First-principles data

WVHf₂ (Fm3̄m) was studied in PET-OMat-S (machine-learned potential), where its bulk modulus B_0 equals 133 GPa. Sn₃Co₆MnZr₂ (Immm) was studied in PET-OMat-S (machine-learned potential), where its Hill-averaged shear modulus G_H equals 81.53 GPa, its isotropic Young's modulus in the Voigt–Reuss–Hill (VRH) scheme equals 206.0 GPa, its Poisson's ratio (Hill) equals 0.263, its v_L (polycrystal) equals 5.373 km s⁻¹, its transverse elastic wave velocity in the polycrystal equals 3.046 km s⁻¹ and its elastic Debye temperature θ_D equals 409.7 K. Within WC, ordered PbSe₀.₅Te₀.₅ (R3̄m) is found to have a calculated E_g of 0.39 eV. As measured, PbSe0.5Te0.5 (alloy, Fm-3m) has a band gap of 0.3 eV (300 K, optical gap). Within HSE12, Pt2NiAl (P4/mmm) is found to have a bulk modulus B_0 of 233 GPa.